Calculated properties

Compound; Symmetry; Case; Theory; Remark; Result; experiment
beta1-Ni3Si; -; -; RPBE; -; lattice parameter along the a axis 3.533 Å; a = 3.504 Å (Cu3Au type)
hexagonal WC; -; -; DFT-PBEsol; -; "G (polycrystalline average) 296 GPa; isotropic modulus of elasticity E 715 GPa; ν_iso 0.209; C11 736 GPa; C12 247 GPa; C13 187 GPa"; shear modulus = 280 GPa, Young's modulus = 720 GPa (298 K), Poisson's ratio = 0.22 (298 K), C11 = 720 GPa (single crystal), C12 = 254 GPa (single crystal), C13 = 267 GPa (single crystal)
pyrochlore Zr2Nd2O7; -; -; r²SCAN+D3; -; ΔHf -3.78 eV/atom; formation enthalpy = -4122 kJ/mol (298 K)
ErSi2; P6/mmm; -; B3LYP; -; "lattice parameter along the a axis 4.095 Å; c-axis length 3.980 Å"; a = 3.78 Å (hexagonal)
bcc Fe; -; -; BLYP; -; bulk modulus 169 GPa; bulk modulus = 160 GPa (bcc)
β-K2SO4; -; -; BEEF-vdW; -; "G (polycrystalline average) 15.2 GPa; isotropic modulus of elasticity E 38.8 GPa; ν_iso 0.278; C11 50.5 GPa; C12 19.8 GPa; C13 18.7 GPa"; shear modulus = 17.4 GPa, Young's modulus = 44.1 GPa, Poisson's ratio = 0.27
V2Ba3O8; R-3m, no. 166; -; revPBE; -; "lattice parameter along the a axis 5.933 Å; c-axis length 21.593 Å"; a = 5.773, c = 21.339 Å (diffraction)
haydeeite (Cu3MgO6H6Cl2); -; -; r²SCAN0; -; calculated Eg^dir 5.50 eV; -
spinel Cr2FeO4; -; -; optB88-vdW; -; "spin moment per Fe atom 3.08 μB; spin moment per Cr atom 2.34 μB"; -
B2 AlCo; -; -; BEEF-vdW; -; "G (polycrystalline average) 119 GPa; isotropic modulus of elasticity E 292 GPa; ν_iso 0.226; C11 300 GPa; C12 117 GPa; C13 117 GPa"; Young's modulus = 294 GPa (B2)
defect chalcopyrite ZnGa2S4; I-4; -; r²SCAN+rVV10; -; mean atomic volume 20.6 Å3/atom; -
stannite SnCoCu2S4; -; -; OFR2; -; spin moment per Co atom 2.06 μB; -
Ni12LaB6; Cmc2_1, no. 36; -; revPBE+D3; -; mean atomic volume 9.9 Å3/atom; volume = 10.37 Å³/atom (diffraction)
MnBaO3; P6_3mc, no. 186; on the r2SCAN+U structure; PBE0; -; calculated Eg^dir 4.65 eV; -
B1 SrSe; -; -; r²SCANh; -; mean atomic volume 30.8 Å3/atom; volume = 30.23 Å³/atom (diffraction)
natrotantite (Ta4Na2O11); -; -; r²SCAN+rVV10; -; ΔHf -3.03 eV/atom; -
Heusler Mn2VGa; Fm-3m; -; PET-OMat (a learned potential that was trained on PBE), at its own relaxed structure and not DFT's; -; ΔHf -0.23 eV/atom; -
AlLa; Cmcm, no. 63; -; vdW-DF3-opt2; -; ΔHf -0.43 eV/atom; -
orthopyroxene MnGeO3; -; -; r²SCAN0; -; Debye temperature 462 K; Debye temperature = 230 K (orthopyroxene (enstatite type), calorimetric, from heat capacity between 15.6 and 29 K)
ZnWO4; P2/c; on the r2SCAN structure; AFQMC; -; energy of cohesion 5.61 eV/atom; -
Cr2O3; R-3c, no. 167; -; B3LYP; the highest of several in any direction; Γ-point LO phonon wavenumber 729 cm⁻¹; -
cryolite (AlNa3F6); -; -; optB88-vdW; -; "lattice parameter along the a axis 5.397 Å; lattice constant b 5.624 Å; c-axis length 9.434 Å; angle between the a and c axes 124.56 deg"; a = 5.392, b = 5.601, c = 7.756 Å (monoclinic alpha phase, powder, 5 K, P21/n setting, neutron diffraction, on the paper's own axes)
AuLa; Pnma, no. 62; -; BLYP; -; mean atomic volume 29.7 Å3/atom; -
NaCl-type GdAs; -; -; optB88-vdW; -; ΔHf -1.61 eV/atom; formation enthalpy = -74.4 kcal/mol (NaCl structure)
CuHo2BaO5; Pnma, no. 62; -; hybrid DFT (HSE06); of the electrons alone, at long wavelengths; "index of refraction (n) 2.05; Δn 0.0556"; -
orthorhombic Ag2SO4; Fddd; -; PET-OMATPES (a learned potential that was trained on r²SCAN), at its own relaxed structure and not DFT's; -; ΔHf -0.97 eV/atom; formation enthalpy = -715 kJ/mol (orthorhombic, 298 K)
CrP4; C2/c, no. 15; -; DFT-PBE; -; spin moment per Cr atom 0.00 μB; -
B1 YN; -; -; r²SCAN+D3; -; ΔHf -2.04 eV/atom; formation enthalpy = -71.5 kcal/mol (fcc, 298 K)
CaTiSiO5; C2/c; -; vdW-DF3-opt2; -; bulk modulus 130 GPa; bulk modulus = 131.4 GPa (titanite structure, A2/a, isothermal, high-pressure phase, fit to data above 3.6 GPa, K' fixed at 4, high-pressure X-ray diffraction)
TaAgO3; R3c, no. 161; on the r2SCAN structure; G0W0@r²SCAN; -; calculated Eg^dir 3.81 eV; -
matlockite-type BiOCl; -; -; rVV10; -; calculated Eg^dir 2.81 eV; smallest direct gap = 3.5 eV (298 K, optical absorption)
orthorhombic FeSi2; -; -; DFT (r2SCAN); -; ΔHf -0.28 eV/atom; formation enthalpy = -19.4 kcal/mol (β-lebeauite, 298 K)